Simulation summary

| crystal | space group | method | remark | result | experimental value |
|---|---|---|---|---|---|
| Cd$_{3}$SeTe$_{2}$ | Imm2, No. 44 | Stillinger-Weber (force field) | - | shear modulus (VRH average) 22.88 GPa; Hill Young's modulus E$_{H}$ 58.86 GPa; VRH Poisson's ratio 0.286; polycrystalline P-wave velocity 3.614 km s⁻¹; polycrystalline shear wave velocity 1.977 km s⁻¹; θ$_{D}$ from the mean sound velocity 207.3 K | - |
| MgCd3Hg3Te7 | R3m | PET-OMat-S (machine-learned potential) | - | shear modulus (VRH average) 13.21 GPa; Hill Young's modulus E$_{H}$ 34.99 GPa; second-order elastic constant C$_{11}$ 55.11 GPa; second-order elastic constant C$_{12}$ 24.83 GPa; second-order elastic constant C$_{13}$ 20.38 GPa; second-order elastic constant C$_{33}$ 58.17 GPa | - |
| AlMg$_{3}$ | Pm$\bar{3}$m, No. 221 | CHGNet 0.3.0 (machine-learned potential) | - | shear modulus (VRH average) 10.02 GPa; Hill Young's modulus E$_{H}$ 27.91 GPa; second-order elastic constant C$_{11}$ 53.37 GPa; second-order elastic constant C$_{12}$ 38.21 GPa; second-order elastic constant C$_{44}$ 12.08 GPa; VRH Poisson's ratio 0.393 | - |
| BaPbSn2O6 | P4/mmm | PBE | - | shear modulus (VRH average) 82.67 GPa; Hill Young's modulus E$_{H}$ 207.0 GPa; second-order elastic constant C$_{11}$ 249.7 GPa; second-order elastic constant C$_{12}$ 85.38 GPa; second-order elastic constant C$_{13}$ 81.98 GPa | - |
| RhCo | P$\bar{6}$m2, No. 187 | SevenNet-0 (machine-learned potential) | - | shear modulus (VRH average) 57.48 GPa; Hill Young's modulus E$_{H}$ 151.4 GPa; second-order elastic constant C$_{11}$ 212.8 GPa; second-order elastic constant C$_{12}$ 118.4 GPa; second-order elastic constant C$_{13}$ 71.39 GPa; second-order elastic constant C$_{33}$ 294.9 GPa | - |
| Pd$_{3}$Pt$_{2}$Ge$_{2}$Si$_{3}$ | P3m1, No. 156 | SevenNet-0 (machine-learned potential) | doubtful: it relaxed to a cell whose proportions differ from the given one's by over 8% | shear modulus (VRH average) 14.02 GPa; Hill Young's modulus E$_{H}$ 40.44 GPa; second-order elastic constant C$_{11}$ 115.0 GPa; second-order elastic constant C$_{12}$ 109.2 GPa; second-order elastic constant C$_{13}$ 117.9 GPa; second-order elastic constant C$_{33}$ 173.2 GPa | - |
| cubic trivanadium silicide | - | PBEsol | doubtful | shear modulus (VRH average) 33.47 GPa; Hill Young's modulus E$_{H}$ 95.30 GPa; second-order elastic constant C$_{11}$ 228.7 GPa; second-order elastic constant C$_{12}$ 197.7 GPa; VRH Poisson's ratio 0.424; polycrystalline P-wave velocity 6.501 km s⁻¹ | Young's modulus 213 GPa (ultrasonic), C11 233.6 GPa (A15, single crystal, 77 K), C12 151 GPa (A15, single crystal, 77 K), Poisson's ratio 0.298, longitudinal speed of sound 7.116 km/s (ultrasonic) |
| y-YPS | - | PBE | - | shear modulus (VRH average) 58.84 GPa; Hill Young's modulus E$_{H}$ 148.8 GPa; VRH Poisson's ratio 0.264; polycrystalline P-wave velocity 6.811 km s⁻¹; polycrystalline shear wave velocity 3.855 km s⁻¹ | Y2Si2O7 (C2/m): shear modulus 65 GPa, Poisson's ratio 0.32; Y2Si2O7 (beta (type C), C2/m): Young's modulus 188 GPa (ceramic, 300 K, nanoindentation) |
| TiCo3O6 | R3 | MACE-MPA-0 (machine-learned potential) | - | shear modulus (VRH average) 51.84 GPa; Hill Young's modulus E$_{H}$ 139.3 GPa; second-order elastic constant C$_{11}$ 229.9 GPa; second-order elastic constant C$_{12}$ 123.7 GPa; second-order elastic constant C$_{13}$ 103.0 GPa; second-order elastic constant C$_{33}$ 219.8 GPa | - |
| ordered MgIn$_{0.5}$Ga$_{1.5}$O$_{4}$ | R$\bar{3}$m, No. 166 | MACE-MPA-0 (machine-learned potential) | - | shear modulus (VRH average) 70.22 GPa; Hill Young's modulus E$_{H}$ 182.6 GPa; second-order elastic constant C$_{11}$ 259.1 GPa; second-order elastic constant C$_{12}$ 107.5 GPa; second-order elastic constant C$_{13}$ 88.19 GPa; second-order elastic constant C$_{33}$ 287.8 GPa | - |
| ordered Cd$_{0.5}$Hg$_{0.5}$Te | Pmn2$_{1}$, No. 31 | PBE | doubtful | shear modulus (VRH average) 11.55 GPa; Hill Young's modulus E$_{H}$ 31.15 GPa; VRH Poisson's ratio 0.348; polycrystalline P-wave velocity 2.775 km s⁻¹; polycrystalline shear wave velocity 1.338 km s⁻¹; θ$_{D}$ from the mean sound velocity 134.9 K | - |
| Co$_{3}$PdSi$_{4}$ | R3, No. 146 | MACE-MPA-0 (machine-learned potential) | - | shear modulus (VRH average) 90.12 GPa; Hill Young's modulus E$_{H}$ 238.3 GPa; second-order elastic constant C$_{11}$ 346.9 GPa; second-order elastic constant C$_{12}$ 160.6 GPa; second-order elastic constant C$_{13}$ 156.7 GPa; second-order elastic constant C$_{33}$ 369.5 GPa | - |